DFT results

HISS run on Rb2NiBr5 in No. 107, (100) surface, 14.9 Å film (remark: doubtful: it includes the strain energy of another functional's geometry) finished: surface formation energy = 0.10 J m-2
optB86b-vdW run on PdNi2Al3 in P4/mmm, (101) surface, 11.1 Å film finished: work function Φ = 4.59 eV
PET-MAD-S 1.6 (machine-learned potential) run on MgAuBiTe3 in No. 11, Cd_Mg center, 1 in 4 finished: substitution energy E_sub = 0.96 eV
DFT-r2SCAN run on TiCo6Al5 in Cmmm finished: a-axis length = 4.017 Å, b = 12.06 Å, lattice parameter c = 5.706 Å, density = 6.445 g/cc, mean nearest-neighbour (NN) spacing = 2.456 Å, shortest interatomic distance = 2.454 Å
HISS run on NiGeO3 in No. 148 finished: largest local magnetic moment (spin contribution) = 1.772 μB
PET-OMAD-S (machine-learned potential) run on In3Al2As4Sb in No. 44, (100) surface, 8.5 Å film finished: surface formation energy = 0.56 J m-2
r2SCAN+D3(BJ) run on VSn2PtSe8 in No. 10 finished: a-axis length = 5.686 Å, b = 3.735 Å, lattice parameter c = 13.15 Å
DFT-PBEsol run on CoNi3 in No. 166, (11-20) surface, 3.7 Å film finished: D(E) averaged from about 0.2 eV below to about 0.2 eV above E_F = 1.590 states/eV per atom, spin polarisation in the vicinity of the Fermi level = -79.67 %, largest local magnetic moment (spin contribution) = 1.970 μB
DFT-r2SCAN run on RuCoAl in No. 216, V_Ru^{0} center, 24-atom cell finished: D(E) averaged from about 0.4 eV below to about 0.4 eV above E_F = 0.775 states/eV per atom, spin polarisation in the vicinity of the Fermi level = -23.30 %, total spin moment m_s of the cell = 20.39 μB, largest local magnetic moment (spin contribution) = 1.945 μB
DFT (LDA) run on Mo2As3 in No. 11, (100) surface, 12.0 Å film (remark: doubtful: it includes the strain energy of another functional's geometry) finished: surface formation energy = 1.06 J m-2
HISS+SOC run on BaYPt2P2 in No. 164, V_Y^{0} center, 24-atom cell finished: D(E) averaged from about 0.4 eV below to about 0.4 eV above E_F = 0.374 states/eV per atom
DFT-r2SCAN run on Rb2PdI2Br4 in No. 139, Se_Br center, 1 in 16 (remark: doubtful) finished: substitution energy E_sub = 1.33 eV
r2SCAN+D3(BJ) run on MgZn2O3 in C2221, Ca substituting for Mg, 1 in 8 finished: substitution energy E_sub = -0.07 eV
DFT-PBEsol run on MnGeO3 in No. 15 (remark: not the ground state) finished: largest local magnetic moment (spin contribution) = 4.244 μB; vs measured: ordered moment = 4.29 μB (for Mn, 4 K, neutron powder diffraction)
N12 run on thortveitite (Sc2Si2O7) in No. 12, Ni_Sc center, 1 in 6 finished: total spin moment m_s of the cell = 1 μB, largest local magnetic moment (spin contribution) = 0.740 μB
PET-OMat-S (machine-learned potential) run on HfMoFe4 in No. 216, V_Mo^{0} center, 24-atom cell, from the pure elements finished: defect formation energy = 1.80 eV
BLYP run on GeCSi6 in No. 35 (remark: doubtful: it includes the strain energy of another functional's geometry) finished: mixing energy relative to GeSi3 and CSi3 in the Cmme structure = -74.75 meV per atom
DFT-PBEsol run on PbCdSe2 in P63mc, (10-10) surface, 7.3 Å film finished: electron affinity = 3.95 eV
WC run on Ga5N2PAs2 in R3m, (11-20) surface, 5.5 Å film (remark: doubtful: the cell's symmetry or starting geometry may have kept it from a lower structure) finished: electron affinity = 4.49 eV
DFT-HSE06 run on InNbO4 in No. 30 finished: calculated maximum bandgap in the neighbourhood of the Fermi energy = 4.898 eV, calculated energy gap between occupied and unoccupied states = 4.898 eV
DFT-r2SCAN run on TiMo5Pt2 in No. 115, Nb_Ti center, 1 in 4 finished: a-axis length = 4.993 Å, lattice parameter c = 5.004 Å, mean dopant-site bond length (CN = 14) = 2.922 Å, volumetric strain based on volume per atom = 0.402 %
DFT-PBEsol run on Pt3Ag5 in No. 123, V_Ag^{0} center (site 1 of 3), 32-atom cell (remark: doubtful) finished: D(E) averaged from about 0.4 eV below to about 0.4 eV above E_F = 0.741 states/eV per atom
optB88-vdW run on Cu2Al3 in P-3m1, Ir substituting for Cu, 1 in 12 finished: D(E) averaged from about 0.4 eV below to about 0.4 eV above E_F = 0.269 states/eV per atom
DFT-HSE06 run on ZrPtGa2 in No. 62, (001) surface, 14.8 Å film (remark: doubtful: it includes the strain energy of another functional's geometry) finished: surface formation energy = 2.01 J m-2
WC run on MgPbS2 in C2/m, (100) surface, 22.5 Å film finished: calculated direct band gap = 1.624 eV
DFT-r2SCAN run on V3B2 in No. 127, Li_V center (12-fold site), 1 in 18 finished: a-axis length = 5.691 Å, lattice parameter c = 3.005 Å, mean dopant-site bond length (CN = 12) = 2.494 Å, volumetric strain based on volume per atom = -0.388 %
MACE-MPA-0 (machine-learned potential) run on TaNb3Mo in No. 2, (010) surface, 10.3 Å film finished: surface formation energy = 2.29 J m-2
DFT-r2SCAN run on Ni5Hg in No. 65 finished: calculated bandgap energy = 0.00 eV
DFT-HSE06 run on TiNbMo5 in Fmm2 (remark: doubtful: it includes the strain energy of another functional's geometry) finished: formation energy from the elements = 0.00 eV per atom
LDA+SOC run on Pb3Sn3SeTe5 in P2/m, neutral Pb vacancy (next to 2 Se and 4 Te), 24-atom cell, from the pure elements (remark: doubtful: it includes the strain energy of another functional's geometry) finished: defect formation energy = 1.44 eV
MS-B86bl run on BaSnCuSe3, (001)-oriented film, about 9 Å thick (on the ordered crystal's own axes), with Te for the outermost Se finished: calculated bandgap energy = 0.00 eV
DFT-PBEsol run on YCuC in P42/mmc finished: volume per atom = 15.4 Å³ per atom